Ta2Se8I (I422): theory against experiment

Lattice constant c. Calculations give 12.75 Å with PBEsol and 12.98 Å with PBE. Measurements give 12.824 Å (tetragonal, X-ray diffraction) and 12.761 Å.

Lattice constant a. Calculations give 9.418 Å with PBEsol and 9.788 Å with PBE. Experiment gives 9.531 Å (tetragonal, X-ray diffraction), 9.555 Å (powder X-ray diffraction), 9.532 Å and 9.59 Å (high-temperature tetragonal chain structure, diffraction).

Band gap. Calculations give 0.00 eV with PW91, 0.00 eV with HSE06, 0.00 eV with PBEsol, 0.00 eV with TPSS, 0.00 eV with r2SCAN, 0.00 eV with PBE and 0.00 eV with r2SCAN+rVV10. In the lab it is 0.26 eV (full Peierls gap, below 263 K transition, resistivity vs temperature) and 0.25 eV (optical gap, charge density wave state, full gap 2Delta, optical conductivity).

Plasma energy. Calculations give 1.4 eV with r2SCAN+rVV10. Experiment gives 1.2 eV (along c).

C44. Calculations give 2.4 GPa with r2SCAN+rVV10. Measurements give 1.4 GPa (single crystal, near the Peierls transition temperature range (260 K), ultrasonic).